When Ti3HfC2N2 (P4mm) is calculated with HSE06, the calculated band gap is 0.00 eV.
When Cu2CoSc3 (Cmmm) is calculated with GGA-PBEsol, the calculated band gap is 0.00 eV.
Experiment gives Ti3Sb (Pm-3n) a band gap of 0 eV (a metal, no gap). When Ti3Sb (I4/mcm) is calculated with HISS, the calculated band gap is 0.00 eV.
When the (001) surface of MgPd2 (Pnma) (4.1 Å film) is calculated with HSE06, the calculated band gap is 0.00 eV.
When GaPd2 (P-1) is calculated with r2SCAN+D3(BJ), the calculated band gap is 0.00 eV.
We ran WC on Sc5SiSe2S2 (C2/m) and found that its calculated band gap is 0.00 eV.
We ran HSEsol on a sheet of InAlSe3 (R3m) (1 layer) and found that its calculated band gap is 1.62 eV.
When Cu2SnCl6 (R-3) is calculated with HSEsol, the calculated band gap is 2.26 eV.
We ran mBEEF on ordered In0.75Ga0.25 (Pm-3m) and found that its calculated band gap is 0.00 eV.
We ran r2SCAN+SOC on Pt2ZnGe2 (P-3m1) and found that its calculated band gap is 0.00 eV.
We ran AM05 on KAgReBr3Cl3 (P1) (remark: doubtful) and found that its calculated band gap is 0.63 eV.
When a (100)-oriented ordered Hg0.5Zn0.5S surface (Pna2_1) (10.2 Å thin film) is calculated with HSE12s, the calculated band gap is 2.23 eV.